## In1 O4 Zn2 (P-1, no. 2)
r2SCAN results
maximum on-site magnetic moment: 0.57 Bohr magnetons
μ_0M_s: 0.00 T
E(lowest non-FM order) − E(FM): -6 meV per magnetic atom

## Al1 Cr1 V2 (F-43m, no. 216)
r2SCAN results
maximum on-site magnetic moment: 2.72 Bohr magnetons
μ_0M_s: 0.21 T
magnitude of the spin polarization at the Fermi level: 100 %

## Ru2VO7 (P42/mmc)
r²SCAN+rVV10 results
maximum on-site magnetic moment: 0.45 Bohr magnetons
μ_0M_s: 0.00 T
magnitude of the spin polarization at the Fermi level: 0.00 %
E(lowest non-FM order) − E(FM): -28 meV per magnetic atom

## Gd1 Ir1 O3 (Imm2, no. 44)
r2SCAN results
remark: the magnetic order is undecided
maximum on-site magnetic moment: 6.81 Bohr magnetons
μ_0M_s: 0.03 T
magnitude of the spin polarization at the Fermi level: 64 %
E(lowest non-FM order) − E(FM): -6 meV per magnetic atom

## Cu1 Ni1 S4 Y1 (P-1, no. 2)
r²SCAN+rVV10 results
remark: the magnetic order is undecided
maximum on-site magnetic moment: 1.12 Bohr magnetons
μ_0M_s: 0.00 T
magnitude of the spin polarization at the Fermi level: 100 %
E(lowest non-FM order) − E(FM): -1 meV per magnetic atom

## Co1 Mo1 N3 Sr1 (P21/c, no. 14)
r²SCAN+rVV10 results
maximum on-site magnetic moment: 1.54 Bohr magnetons
μ_0M_s: 0.00 T

## Cu2 O5 Pt1 Ru1 (Cmmm, no. 65)
r2SCAN results
remark: the magnetic order is undecided
maximum on-site magnetic moment: 0.61 Bohr magnetons
μ_0M_s: 0.00 T
magnitude of the spin polarization at the Fermi level: 1 %

## Cr1 Fe5 Li6 Ni3 O15 (P-1, no. 2)
HSE06 results
remark: the magnetic order is undecided
maximum on-site magnetic moment: 3.98 Bohr magnetons
μ_0M_s: 1.39 T
E(lowest non-FM order) − E(FM): -12 meV per magnetic atom

## Al2 Co2 S5 (R3m, no. 160)
r²SCAN+rVV10 results
maximum on-site magnetic moment: 2.34 Bohr magnetons
μ_0M_s: 0.00 T
E(lowest non-FM order) − E(FM): -128 meV per magnetic atom

## Sc2 Zr1 (Cmcm, no. 63)
r2SCAN results
remark: the magnetic order is undecided
maximum on-site magnetic moment: 0.25 Bohr magnetons
μ_0M_s: 0.10 T
magnitude of the spin polarization at the Fermi level: 32 %
E(lowest non-FM order) − E(FM): -0.1 meV per magnetic atom

## Cr1 Nb1 P3 (Cm, no. 8)
r²SCAN+rVV10 results
maximum on-site magnetic moment: 2.19 Bohr magnetons
μ_0M_s: 0.00 T
magnitude of the spin polarization at the Fermi level: 0.00 %
E(lowest non-FM order) − E(FM): -68 meV per magnetic atom

## Ru1 Sc1 Sn2 (P-3m1, no. 164)
r2SCAN results
remark: the magnetic order is undecided
maximum on-site magnetic moment: 0.32 Bohr magnetons
μ_0M_s: 0.03 T
magnitude of the spin polarization at the Fermi level: 11 %
E(lowest non-FM order) − E(FM): 0.0 meV per magnetic atom

## Cu1 P2 Pd1 V1 (P21/m, no. 11)
r²SCAN+rVV10 results
remark: the magnetic order is undecided
maximum on-site magnetic moment: 0.39 Bohr magnetons
μ_0M_s: 0.00 T
magnitude of the spin polarization at the Fermi level: 0.00 %
E(lowest non-FM order) − E(FM): -2 meV per magnetic atom

## Co1 N5 Ti2 W1 (Cmc21, no. 36)
r2SCAN results
maximum on-site magnetic moment: 1.20 Bohr magnetons
μ_0M_s: 0.00 T
magnitude of the spin polarization at the Fermi level: 0.00 %
E(lowest non-FM order) − E(FM): -41 meV per magnetic atom

## Ba2 O6 V1 W1 (Fm-3m, no. 225)
HSE06 results
maximum on-site magnetic moment: 2.10 Bohr magnetons
μ_0M_s: 0.00 T
E(lowest non-FM order) − E(FM): -64.5 meV per magnetic atom

## Mn1 Ru2 Se5 (Pmn21, no. 31)
r²SCAN+rVV10 results
maximum on-site magnetic moment: 4.22 Bohr magnetons
μ_0M_s: 0.00 T
E(lowest non-FM order) − E(FM): -149 meV per magnetic atom

## BaVO3 (I4/mcm)
r²SCAN+U results
maximum on-site magnetic moment: 0.78 Bohr magnetons
μ_0M_s: 0.00 T
E(lowest non-FM order) − E(FM): -13 meV per magnetic atom

## CuIrO2 (Pmmm)
r2SCAN results
remark: the magnetic order is undecided
maximum on-site magnetic moment: 0.40 Bohr magnetons
μ_0M_s: 0.00 T
magnitude of the spin polarization at the Fermi level: 0.00 %
E(lowest non-FM order) − E(FM): -4 meV per magnetic atom

## Au1 Ni2 (P6/mmm, no. 191)
r2SCAN results
remark: the magnetic order is undecided
maximum on-site magnetic moment: 0.75 Bohr magnetons
μ_0M_s: 0.00 T
magnitude of the spin polarization at the Fermi level: 0.00 %
E(lowest non-FM order) − E(FM): -1 meV per magnetic atom

## Mn3 Sb1 Ti2 (P-3m1, no. 164)
r2SCAN results
maximum on-site magnetic moment: 3.13 Bohr magnetons
μ_0M_s: 0.74 T
magnitude of the spin polarization at the Fermi level: 62 %

## Mo1 Ni1 O3 (Cmcm, no. 63)
r2SCAN results
maximum on-site magnetic moment: 1.59 Bohr magnetons
μ_0M_s: 0.00 T
E(lowest non-FM order) − E(FM): -80 meV per magnetic atom

## Sr3FeSbO7 (I4mm)
r²SCAN+U results
maximum on-site magnetic moment: 3.86 Bohr magnetons
μ_0M_s: 0.00 T
E(lowest non-FM order) − E(FM): -198 meV per magnetic atom

## F36 Fe5 Rb1 Ti5 (P2/m, no. 10)
r²SCAN+U results
maximum on-site magnetic moment: 4.07 Bohr magnetons
μ_0M_s: 0.00 T
E(lowest non-FM order) − E(FM): -48 meV per magnetic atom

## CaSc2Ni (P21/m)
r2SCAN results
remark: the magnetic order is undecided
maximum on-site magnetic moment: 0.08 Bohr magnetons
μ_0M_s: 0.01 T
magnitude of the spin polarization at the Fermi level: 4 %

## ordered MnGe0.5Si0.5 (P21, no. 4)
r2SCAN results
maximum on-site magnetic moment: 2.38 Bohr magnetons
μ_0M_s: 0.98 T
magnitude of the spin polarization at the Fermi level: 31 %
E(lowest non-FM order) − E(FM): 28 meV per magnetic atom
measured: MnGe0.5Si0.5 (alloy, B20 cubic chiral, P213): saturation moment per atom 0.5 μB (high-field magnetization)

## Mg1 Mn2 P4 Rh2 (P21/m, no. 11)
r²SCAN+rVV10 results
maximum on-site magnetic moment: 2.98 Bohr magnetons
μ_0M_s: 0.00 T
magnitude of the spin polarization at the Fermi level: 0.00 %
E(lowest non-FM order) − E(FM): -113.7 meV per magnetic atom

## Fe1 Mn1 O6 Sb1 (Pmn21, no. 31)
r²SCAN+U results
maximum on-site magnetic moment: 3.98 Bohr magnetons
μ_0M_s: 0.00 T
E(lowest non-FM order) − E(FM): -40 meV per magnetic atom

## Ba8 Ca1 Cd1 Mo2 O24 Ru2 Sc2 (Pmm2, no. 25)
r²SCAN+U+rVV10 results
maximum on-site magnetic moment: 1.50 Bohr magnetons
μ_0M_s: 0.00 T
E(lowest non-FM order) − E(FM): -28 meV per magnetic atom

## SrMn3O4 (C2/c)
r²SCAN+U results
maximum on-site magnetic moment: 3.97 Bohr magnetons
μ_0M_s: 0.00 T
E(lowest non-FM order) − E(FM): -172 meV per magnetic atom

## C1 Ti3 (P63/mmc, no. 194)
r2SCAN results
remark: the magnetic order is undecided
maximum on-site magnetic moment: 0.35 Bohr magnetons
μ_0M_s: 0.00 T
magnitude of the spin polarization at the Fermi level: 0.00 %
E(lowest non-FM order) − E(FM): -1 meV per magnetic atom

## MAX-phase Cr2GaN
r2SCAN results
maximum on-site magnetic moment: 2.20 Bohr magnetons
μ_0M_s: 0.00 T
magnitude of the spin polarization at the Fermi level: 0.00 %
E(lowest non-FM order) − E(FM): -158 meV per magnetic atom
measured: ordered moment 1.56 μB (for Cr, 6 K, neutron powder diffraction)

## Cu1 Fe2 Ge1 (P63/mmc, no. 194)
r2SCAN results
maximum on-site magnetic moment: 2.82 Bohr magnetons
μ_0M_s: 1.22 T
magnitude of the spin polarization at the Fermi level: 3 %
E(lowest non-FM order) − E(FM): 24 meV per magnetic atom